First-principles data

Compound  Space group  Case  Functional  Remark  Result  experiment
vacancy-ordered double perovskite cesium hexachlorotellurate  -  -  DFT-PBEsol  -  volume 31.6 Å³/atom  volume = 31.65 Å³/atom (diffraction)
(10-10) trigonal SnSi5C6 surface  P31m  14.3 Å thin film  DFT-PBE  -  mean distance to the nearest neighbour 1.882 Å; distance between the film's outermost nuclei 13.17 Å; shortest distance between two atoms 1.766 Å  -
orthorhombic ordered Ga0.6Al0.4As0.2Sb0.8  Imm2  -  DFT-PBEsol  doubtful: the gap is so narrow that the bands may be inverted  hole mass (harmonic mean over directions) 0.070 m_e  -
B1 lanthanum antimonide  -  lanthanum-site hafnium, on 1 of 16 sublattice sites  DFT-PBE  doubtful: it includes the strain energy of another functional's geometry  substitution energy 2.08 eV  -
2H graphite (carbon)  -  neutral hydrogen interstitial, 48-atom supercell, referenced to the pure elements  SevenNet-l3i5 (machine-learned potential)  doubtful: it includes the strain energy of another functional's geometry  defect formation energy 0.99 eV  -
A15 SnV3  Pm-3n  -  AM05  -  volume 14.7 Å³/atom  volume = 15.23 Å³/atom (diffraction)
orthorhombic ZnHgCdS3  Imm2  -  PBE+D3(BJ)  -  mean electron mass 0.10 m_e  -
tetragonal WGeSi  I4mm  silicon-site arsenic, on 1 of 9 sublattice sites  PET-MAD-S 1.6 (machine-learned potential)  -  substitution energy 0.86 eV  -
Sn2CdAu  -  film with its surfaces parallel to the (10-10) planes, ~12 Å thick, indexed on the ordered crystal's axes, outermost Sn replaced by Sb  DFT (LDA)  doubtful  density of states within about 0.2 eV of the Fermi level 0.439 states/eV per atom  -
chalcopyrite silver thiogallate  I-42d  neutral silver on the gallium site, 32-atom supercell  revPBE  doubtful: the moment doesn't fit the electron count, so bands are partly filled on this k-mesh  net spin moment of the cell 0.603 μB; largest spin moment on one atom 0.055 μB  -
cubic ordered Sn0.75Si0.25C  P-43m  neutral carbon vacancy, 32-atom supercell  PBE+D3  doubtful: the moment doesn't fit the electron count, so bands are partly filled on this k-mesh  net spin moment of the cell 1.037 μB; largest spin moment on one atom 0.312 μB  -
orthorhombic ordered NbW0.5Mo0.5Se4  Pmm2  selenium-site bromine (site 2 of 4), on 1 of 16 sublattice sites  r2SCAN+rVV10  -  density of states within about 0.4 eV of the Fermi level 0.281 states/eV per atom  -
(110) cubic TiTa3 surface  Fm-3m  4.7 Å thin film  PET-OMAD-S (machine-learned potential)  -  surface energy 2.32 J/m2  -
In3Ga2As5  Cm  neutral As vacancy (next to 3 Ga and 1 In), 30-atom cell  DFT-r2SCAN  -  mean outward shift of the defect site's first shell of neighbours -0.147 Å; largest shift of a host atom 0.934 Å  -
MAX-phase GaTa2C  -  carbon-site nitrogen, on 1 of 8 sublattice sites  DFT-PBEsol  -  lattice constant a 3.094 Å; lattice constant c 13.49 Å; mean distance from the doped site to its 6 nearest neighbours 2.163 Å; change in volume per atom -0.206 %  -
monoclinic ordered AlSb0.4As0.6  Cm  -  DFT-PBEsol  -  density 3.957 g/cm³; mean distance to the nearest neighbour 2.500 Å; lattice constant a 13.78 Å; lattice constant b 4.155 Å; lattice constant c 10.17 Å; β of the conventional cell 119.6 °  -